| formula | symmetry | theory | volume [Å³ per atom] | observed |
|---|---|---|---|---|
| IrRhMg2 | Imm2 | GGA-PBE | 15.6 | - |
| InCs3F6 | Fm-3m | r²SCAN | 23.0 | - |
| CsRbPd2Te4 | C2221 | r2SCAN+rVV10 | 35.1 | - |
| CsOsO3N | C2/m | r²SCAN | 20.8 | CsOsO3N (Pnma): volume 20.53 Å³/atom (diffraction) |
| BaCaPBr | R3m | r2SCAN+rVV10 | 31.5 | - |
| TlHCl2 | I4/mcm | r2SCAN+rVV10 | 23.7 | - |
| CsBSe2 | Cmce | r2SCAN+rVV10 | 32.1 | - |
| Bi2Ba3KH | Imm2 | r²SCAN | 37.7 | - |
| Y2CaH4O2 | Imm2 | r²SCAN | 12.6 | - |
| Bi2SnPo2Te2 | R-3m | r2SCAN+rVV10 | 34.7 | - |
| Ga2Na | Imma | GGA-PBEsol | 20.2 | - |
| PtK2As2 | Cmcm | r²SCAN | 28.2 | - |
| NiNaGe | P4/nmm | r²SCAN | 18.3 | - |
| SnSrN | P4/nmm | GGA-PBEsol | 20.6 | - |
| ScTl2NaCl6 | Fm-3m | r²SCAN | 27.2 | - |
| Cu6Li19Cl17 | Cmmm | optB86b-vdW | 16.0 | - |